DFT results

formula  symmetry  functional  theoretical band gap [eV]  observed
TlI  Cmcm  HSE06@PBE  2.53  band gap 2.87 eV (single crystal, 2 K, polarised reflectance)